First-principles data

(0001)-oriented LaPt2Al surface (space group P63/mmc, no. 194), alternative slab cut by r²SCAN -> surface energy 1.37 J m⁻²
chalcopyrite-type CuPN2 by r²SCAN -> calculated density 5.32 g/cm^3, energy relative to competing phases 16 meV/atom, cohesive energy of the solid 4.48 eV/atom
CePrF6 (space group P321, no. 150) by r²SCAN (remark: 4f moments left out; the magnetic order is undecided) -> magnetic moment 0.12 μB per atom
Ca6Bi2S9 (space group C2/c, no. 15) by r2SCAN+rVV10 -> magnetic moment 0.00 μB per atom
HgAuTeI (space group Pmma, no. 51) by HSE06+D3 -> enthalpy of formation -0.11 eV/atom
Ti5N6 (space group C2/m, no. 12) by r²SCAN -> magnetic moment 0.00 μB per atom
(10-17)-oriented LuHfN2 surface (space group R-3m, no. 166) by GGA-PBEsol -> surface energy 2.08 J m⁻²
Cu2Mo2O7 (space group P-1) by r2SCAN+U -> modulus of rigidity (G) 29 GPa, elastic modulus 75 GPa
TlCuMg17Cd5S24 (space group P1, no. 1) by r2SCANh -> computed band gap with SOC 1.80 eV, calculated density 3.02 g/cm^3
Ni6Ru2Al7Si2 (space group P-3m1) by r²SCAN -> mean atomic volume 12.5 Å³/atom
Ba2SeF2 (space group I4/mmm, no. 139) by r2SCAN+rVV10 -> calculated density 5.42 g/cm^3, energy relative to competing phases 15 meV/atom, cohesive energy of the solid 5.26 eV/atom
LuY2BiO7 (space group Cmcm, no. 63) by r²SCAN -> magnetic moment 0.00 μB per atom
YBiO3 (space group R3c, no. 161) by DD-r2SCANH with spin-orbit coupling -> computed bandgap energy 4.50 eV; vs expt.: YBiO3 (defective fluorite-type cubic, Fm-3m): smallest direct gap 3.6 eV (film, spectroscopic ellipsometry and optical transmission)
brownmillerite-type dicalcium ferrite by r2SCAN+U -> modulus of rigidity (G) 60 GPa, elastic modulus 158 GPa
(01-14)-oriented Y6PtTe5 surface (space group P-3m1, no. 164) by RPBE -> RPBE ΔE_ads(*H) -0.34 eV
(101)-oriented TeSeO4 surface (space group P21, no. 4) by r2SCAN+rVV10 -> surface energy 0.49 J m⁻²
Y2C2Te (space group Pnma, no. 62) by r2SCAN+rVV10 -> enthalpy of formation -0.96 eV/atom
Sr2Ir3O9 (space group Cmcm, no. 63) by SCAN -> calculated density 8.29 g/cm^3
Sc2Hf3N6 (space group C2/m), no spin by r2SCAN+rVV10 -> enthalpy of formation -1.86 eV/atom
Pd3AsS5 (space group P212121, no. 19) by r²SCAN -> modulus of rigidity (G) 31 GPa, elastic modulus 79 GPa
(100)-oriented Ni(BF4)F surface (space group P-1, no. 2) by r2SCAN+U+rVV10 -> ionization potential 9.25 eV
PaNF (space group R-3m), neutral N vacancy, N-rich by r²SCAN -> formation energy E_f 4.65 eV
Sc4Ge3Se (space group Cmcm, no. 63) by r²SCAN -> modulus of rigidity (G) 57 GPa, elastic modulus 143 GPa
Cs4Rb2MgV2PoO8 (space group I-4) by r²SCAN -> magnetic moment 0.00 μB per atom